Task: estimate the PBEsol+U+SOC result for CsCrS₂O₈ (space group P3̄, No. 147).
Answer: net magnetic moment 0.25 μB/atom
Experiment gives it a saturation moment per atom of 0.25 μB (powder, 1.8 K, magnetisation against field).

Q: What does r2SCAN+rVV10 give for Hf₆MnAs₂ (space group P6̄2m, No. 189) (remark: doubtful)?
A: The net magnetic moment is 0.26 μB/atom.

Q: What does HSE06 give for Cr2Ga2S5 (space group P63/mmc)?
A: The net magnetic moment is 0.89 μB/atom.

Task: estimate the mBEEF result for Fe₄Co₄PtNi (space group Amm2, No. 38) (uniaxial [001] strain of -4.5%).
Answer: net magnetic moment 1.94 μB/atom

Task: estimate the MS0 result for CrGa (space group Pm3̄m, No. 221) (uniaxial [111] strain of -1.6%).
Answer: net magnetic moment 0.00 μB/atom

Task: estimate the LDA result for FePdB₂ (space group Imma, No. 74) (FM state).
Answer: net magnetic moment 0.18 μB/atom

Q: What does r2SCAN give for CaMnRuSi2 (space group I-4m2) (spins parallel)?
A: The net magnetic moment is 0.55 μB/atom.

Q: What does AM05 give for PtCo₄Ni₃ (space group Pmm2, No. 25)?
A: The net magnetic moment is 1.12 μB/atom.

Q: What does PBEsol+SOC give for inverse Heusler Mn2CoGe (space group F-43m) (+3.6% uniaxial strain along [110]) (remark: doubtful)?
A: The net magnetic moment is 0.75 μB/atom.
Experimentally, unstrained Mn2CoGe (F-43m) has a saturation moment per atom of 0.7475 μB (polycrystal, 5 K, SQUID).

Task: estimate the LDA result for La2CuN3 (space group Immm).
Answer: net magnetic moment 0.00 μB/atom

Task: estimate the N12 result for MnHfF₆ (space group Fm3̄m, No. 225) (spin-parallel state).
Answer: net magnetic moment 0.62 μB/atom

Q: What does HSE06 give for Hf2MoTiO8 (space group C222)?
A: The net magnetic moment is 0.17 μB/atom.